DFT-PBE run on C15 LaPt₂ finished: isotropic Poisson ratio (VRH) = 0.309, longitudinal wave velocity of the polycrystalline aggregate = 4.091 km s⁻¹, aggregate shear-wave velocity VS = 2.150 km s⁻¹, θD^el = 263.1 K; vs measured: Debye temperature = 236 K
DFT-PBE run on B8 baria finished: frequency of the lowest Γ-point optical mode (negative values denote imaginary frequencies) = 74.53 1/cm, average high-frequency dielectric constant = 4.493, direction-averaged n(0) = 2.120, Δn (ne − no) = 0.057; vs measured: BaO (Fm-3m): electronic permittivity = 3.83; BaO (rock salt, Fm-3m): refractive index = 1.93
DFT-PBE run on SnTi2O6 (C222), on the lattice of GeTi2O6 finished: mean nearest-neighbour (NN) spacing = 1.801 Å, mean Sn-site bond distance (CN = 4) = 1.923 Å
MACE-MPA-0 (machine-learned potential) run on MgPbSn (Fmmm, No. 69) (remark: without LO-TO splitting) finished: top zone-centre optical mode = 242 1/cm
DFT-PBEsol run on TiLi₂Al (Fm3̄m, No. 225) finished: formation enthalpy = 0.09 eV/atom
DFT-PBEsol run on ThSbTe (P4/nmm, No. 129), -2% biaxial strain in the (100) plane finished: total energy per atom referenced to zero strain = 6.438 meV/atom, mean in-plane stress σ∥ (positive = tensile) = -1.959 GPa
MACE-MPA-0 (machine-learned potential) run on KRbSn₂O₃ (R3̄m, No. 166) finished: formation enthalpy = -1.56 eV/atom
PET-OMat-S (machine-learned potential) run on In2Y3Al3N8 (Pm) finished: volume per atom = 14.4 A^3/atom